Simulation summary

GGA-PBEsol predicts that Al2LaPtGa in #107 has a density of 7.720 g/cm^3, a mean distance to the closest neighbouring atom of 2.619 Å, a length of lattice vector a of 4.278 Å, a lattice parameter c of 10.76 Å and a mean Al-site bond distance (CN = 8) of 2.805 Å.
r2SCAN+rVV10 gives KSbO2 in #15 (remark: doubtful: it includes the strain energy of another functional's geometry) a formation energy of -1.74 eV per atom.
HISS+SOC gives Ba2Al3Si in #187 (on the lattice of Ba2Ga3Si) a calculated Eg of 0.00 eV.
GGA-PBEsol gives Zr5VN6 in P-3m1 (remark: not the ground state; doubtful) an incompressibility of 274 GPa.
GGA-PBEsol gives Be2Zn3CdSe2Te4 in #5 (-2% uniaxial strain along [100]) a volume per atom of 24.7 Å³/atom.
WC predicts that ScPtRhZn in #119 has a density of electronic states g(E) within roughly 0.2 eV on either side of the Fermi level of 0.472 states/eV per atom and an average Fermi velocity of 3.960 10⁵ m/s.
GGA-PBEsol predicts that NaGaO2 in R-3m (+1% biaxial strain in the (0001) plane) has a volume per atom of 10.5 Å³/atom. Experiment gives unstrained NaGaO2 (Pna21) a volume of 13.12 Å³/atom (diffraction).
GGA-PBEsol predicts that ZrPtPd2 in #63 has a Debye temperature (elastic) of 339.6 K.
HSE predicts that InGa2AlSb4 in #160 has a calculated direct band gap of 0.410 eV.
GGA-PBEsol predicts that bismuth oxytelluride (Bi2O2Te) in #139 has a density of electronic states g(E) within roughly 0.2 eV on either side of the Fermi level of 0.058 states/eV per atom, a VRH shear modulus G of 38.85 GPa, an E_Hill of 100.5 GPa, a second-order elastic constant C11 of 146.7 GPa, a second-order elastic constant C12 of 75.17 GPa and a second-order elastic constant C13 of 49.79 GPa.
GGA-PBEsol predicts that AgVF6 in C2/m (+2% uniaxial strain along [010], other dimensions held) (remark: doubtful) has a total (electronic + ionic) dielectric constant of 7.9.
r²SCAN gives V2Pt3Zn in P4/mmm a length of lattice vector a of 2.729 Å, a lattice parameter c of 11.34 Å, a density of 14.81 g/cm^3, a mean distance to the closest neighbouring atom of 2.682 Å, a minimum first-shell coordination distance d_min of Pt of 2.663 Å and a largest Pt–ligand distance in the first coordination shell of 2.729 Å.
rVV10 gives GeSn2Se6 in #12 a VRH shear modulus G of 13.97 GPa, an E_Hill of 37.02 GPa and a Poisson's ratio (Hill) of 0.325.
PBEsol+D3 predicts that Cu2HgSiSe2S2 in #42 has a formation energy of -0.35 eV per atom.
HSE gives epsilon1-copper germanide in #59 (+0.75% biaxial strain in the (001) plane) a density of electronic states g(E) within roughly 0.2 eV on either side of the Fermi level of 0.199 states/eV per atom, an E(ε) − E(0) of 0.838 meV/atom and an average in-plane stress (tensile positive) of 1.350 GPa.
PET-OMAD-S (machine-learned potential) predicts that In6Se3S in Pm has a volume per atom of 25.2 Å³/atom.